Simulation summary

SevenNet-l3i5 (machine-learned potential) gives CaZrMn₂Co₂ (Imm2) ((001)-plane biaxial strain: +2%) a cell volume per atom of 15.0 Å³/atom.

DFT (PBE) gives β-NaGaO₂ a cell volume per atom of 13.7 Å³/atom. In experiments on NaGaO2 (Pna21), the volume is 13.12 Å³/atom (diffraction).

PET-OMat-S (machine-learned potential) predicts that tetrataenite (FeNi) (-1% strain applied along the [110] axis) has a cell volume per atom of 11.2 Å³/atom. Experiment gives unstrained FeNi (P4/mmm) a volume of 11.49 Å³/atom (diffraction).

AM05 gives L10 MgIn ((110)-plane biaxial strain: +2%) a cell volume per atom of 23.4 Å³/atom. In the lab, unstrained MgIn (P4/mmm) shows a volume of 23.03 Å³/atom (diffraction).

DFT (PBE) gives Ba₃HfTi₂O₉ (Amm2) (+2% strain applied along the [001] axis) a cell volume per atom of 13.9 Å³/atom.

MACE-MPA-0 (machine-learned potential) gives Ti₃Ag (Pm3̄m) a cell volume per atom of 17.1 Å³/atom. In the lab, Ti3Ag (P4/mmm) shows a volume of 17.31 Å³/atom (diffraction).

PET-OMat-S (machine-learned potential) gives InGaTeSe (P2/m) (pressurized to 2 GPa) a cell volume per atom of 25.4 Å³/atom.

r2SCAN meta-GGA predicts that TaNiAl2 (Fm-3m) has a cell volume per atom of 14.4 Å³/atom.

DFT (PBEsol) gives SbTe₃ (R3m) (pressurized to 8 GPa) a cell volume per atom of 25.9 Å³/atom.

MACE-MPA-0 (machine-learned potential) gives K₂Sb₂ZrS₆ (P3̄) a cell volume per atom of 28.3 Å³/atom.

DFT (PBEsol) predicts that NdGa3 (Pm-3m) (-1.6% biaxial strain in the (001) plane) has a cell volume per atom of 18.8 Å³/atom.

DFT (PBE) gives delafossite CuTaN2 (R-3m) (-0.8% biaxial strain in the (10-10) plane) a cell volume per atom of 12.5 Å³/atom. When unstrained CuTaN2 (R-3m) is measured, the volume is 12.38 Å³/atom (293 K, diffraction).

DFT (PBE) gives Pt2LaZn (P4/mmm) a cell volume per atom of 19.6 Å³/atom.

PET-MAD-S 1.6 (machine-learned potential) gives Mo₂C (Pbcn) (-3% strain applied along the [100] axis) a cell volume per atom of 12.3 Å³/atom.

PET-OMat-S (machine-learned potential) gives CaWO₃ (Pm3̄m) a cell volume per atom of 13.5 Å³/atom.

MS2 predicts that phenacite-type Ge₃N₄ ((0001)-plane biaxial strain: +2.4%) has a cell volume per atom of 13.2 Å³/atom.

DFT (PBEsol) predicts that ScBi (Fm3̄m) (pressurized to 16 GPa) has a cell volume per atom of 22.0 Å³/atom.

CHGNet 0.3.0 (machine-learned potential) gives Ga₂Si₂O₇ (Fd3̄m) (pressurized to 6 GPa) a cell volume per atom of 8.6 Å³/atom.

MACE-MPA-0 (machine-learned potential) predicts that CaCd₂P₂ (P3̄m1) (+1.6% strain applied along the [112̄0] axis) has a cell volume per atom of 23.1 Å³/atom. As measured, unstrained CaCd2P2 (P-3m1) has a volume of 22.28 Å³/atom (diffraction).

r2SCAN meta-GGA gives η-AuSn4 (Ccce) (+1.5% biaxial strain in the (010) plane) a cell volume per atom of 25.8 Å³/atom. In the lab, unstrained AuSn4 (Aea2) shows a volume of 24.84 Å³/atom (diffraction).

DFT (PBEsol) gives ordered Ge₀.₈Si₀.₂ (I4̄m2) a cell volume per atom of 22.2 Å³/atom.

rigid-ion Morse (force field) gives ilmenite-type MgSnO₃ (R3̄ ordering, 25% unlike pairs) a cell volume per atom of 11.5 Å³/atom.

MACE-MPA-0 (machine-learned potential) gives RuCoSi₄ (P4/mmm) (pressurized to 16 GPa) a cell volume per atom of 12.9 Å³/atom.

DFT (PBE) gives Ag₂In (Amm2) a cell volume per atom of 19.8 Å³/atom.